DFT results

According to r²SCAN+SOC, MoRh5 in P-62m has an enthalpy of formation of -0.17 eV/atom. At the LDA level, Au3Al in P63/mmc (remark: doubtful: it includes the strain energy of another functional's geometry) shows an enthalpy of formation of -0.24 eV/atom. According to HSE06, Ta2WVP4 in P-6m2 (remark: doubtful: it includes the strain energy of another functional's geometry) has an enthalpy of formation of -0.88 eV/atom. According to r²SCAN+SOC, InB4NP4 in R3m has an enthalpy of formation of -0.37 eV/atom. According to PET-OMat-S (machine-learned potential), Ga3AlSb3As in Pm has an enthalpy of formation of -0.17 eV/atom. At the HSE06 level, BaCu2Si in R-3m shows an enthalpy of formation of -0.28 eV/atom. According to r²SCAN+D3(BJ)-ATM, MgHf4InC2 in P-6m2 has an enthalpy of formation of -0.71 eV/atom. At the HSE06 level, Zr3ZnGa3Ge2 in P-62m (remark: doubtful: it includes the strain energy of another functional's geometry) shows an enthalpy of formation of -0.49 eV/atom. According to PET-OMat-S (machine-learned potential), Ca2IrRhN2 in Pmmm has an enthalpy of formation of -0.67 eV/atom. At the r²SCAN+rVV10 level, Sc2NbPt6Ni3 in C2/m shows an enthalpy of formation of -0.85 eV/atom. At the PBEsol level, TaNb in P21/m shows an enthalpy of formation of 0.00 eV/atom. According to LDA, Ti2Nb3CN4 in P-6m2 (remark: doubtful: it includes the strain energy of another functional's geometry) has an enthalpy of formation of -1.54 eV/atom. According to r²SCAN+D3(BJ)-ATM, Mg4Zn2Te3S3 in P1 has an enthalpy of formation of -1.11 eV/atom. According to optB86b-vdW, ScAl2B6 in P6/mmm has an enthalpy of formation of -0.35 eV/atom. According to PET-MAD-S 1.6 (machine-learned potential), Ga3AlBSb5 in Imm2 has an enthalpy of formation of -0.04 eV/atom. At the HSE06+D3(BJ) level, Hf2ZrSe3Te3 in P31m (remark: doubtful: it includes the strain energy of another functional's geometry) shows an enthalpy of formation of -1.25 eV/atom. At the PBEsol level, SrCaAgAs in F-43m shows an enthalpy of formation of -0.71 eV/atom. According to PET-OMat-S (machine-learned potential), NbMoAs2 in Imm2 has an enthalpy of formation of -0.42 eV/atom. In experiments on Ni2In3 (P-3m1), the formation enthalpy is -103.6 kJ/mol (298.15 K, experimental value quoted from Schmid). At the PBEsol level, Ni2In3 in P-3m1 shows an enthalpy of formation of -0.20 eV/atom. According to LDA, In2Ga5P7 in R3m (remark: doubtful: it includes the strain energy of another functional's geometry) has an enthalpy of formation of -0.31 eV/atom. At the vdW-DF-cx level, HfTaNbSi6 in P2 (remark: doubtful: it includes the strain energy of another functional's geometry) shows an enthalpy of formation of -0.57 eV/atom. At the PET-OMat-S (machine-learned potential) level, Sc4HfZrN4 in C2/m shows an enthalpy of formation of -1.56 eV/atom. At the HSE06 level, Ca6SiGeO2 in Imm2 shows an enthalpy of formation of -1.55 eV/atom. According to LDA, Hf4Ge4SeS3 in I4mm has an enthalpy of formation of -1.20 eV/atom.